Calculated properties

Within DFT (PBEsol), the (110) tetragonal YTaO4 surface [#109] (7.3 Å slab) is found to have a theoretical min. direct gap of 3.615 eV. In the lab, bulk YTaO4 (C2/c) shows a band gap of 5.0 eV (transmittance). A freestanding sheet of monoclinic AsSBr [#11] (1-layer slab) was studied in r2SCAN+D3(BJ), where its IP equals 6.47 eV. Within WC, the (100) tetragonal RhPd8 surface [#139] (8.2 Å slab) is found to have a work function of 4.75 eV. Si_Sb in monoclinic Mg2RhNiSb2 [#15] (site fraction 1/8) was studied in DFT (PBEsol), where its substitution energy equals 0.00 eV.